Computed values

1. RbAuI3 in C2/m, no. 12, (100)-oriented surface, 11.7 Å thick layer: optB88-vdW electron affinity (EA) 4.7 eV
2. MgSiO3 in R3c, (11-20) surface, 4.9 Å film: PBE electron affinity (EA) 3.1 eV
3. HfSSe in P3m1, no. 156, sheet, 3 monolayers: HSE06@PBE (remark: doubtful) electron affinity (EA) 4.8 eV
4. ordered Ge0.5Si0.5O2 in Pmn21, no. 31, (100)-oriented surface, 5.6 Å thick layer: PBE electron affinity (EA) 4.8 eV
5. Sn2Ge2S4TeSe3, sheet: HSE06 (remark: doubtful) electron affinity (EA) 5.7 eV
6. BN (boron nitride) in P-6m2, no. 187, sheet, 2 monolayers: AM05 (remark: doubtful) electron affinity (EA) 1.6 eV [experimental value: BN (cubic, F-43m): electron affinity -0.3 eV]
7. Cd2STe in P3m1, (11-20) surface, 8.6 Å film: PBEsol electron affinity (EA) 4.0 eV
8. Sb3N5 in Cmcm, (001) surface, 15.6 Å film: rSCAN electron affinity (EA) 5.6 eV
9. β-gallia in C2/m, no. 12, (100)-oriented surface, 6.0 Å thick layer: revPBE+D3(BJ) electron affinity (EA) 4.7 eV [experimental value: electron affinity 4 eV (single crystal, (100) face, photoemission spectroscopy)]
10. Zn3S2Se in Imm2, no. 44, (100)-oriented surface, 9.6 Å thick layer: HSE06@PBE electron affinity (EA) 3.3 eV
11. AlNbO4 (aluminum orthoniobate) in Pnc2, no. 30, (010)-oriented surface, 11.5 Å thick layer: PBEsol electron affinity (EA) 4.3 eV
12. InAl2Sb3 in Imm2, (100) surface, 8.9 Å film: PBEsol electron affinity (EA) 4.1 eV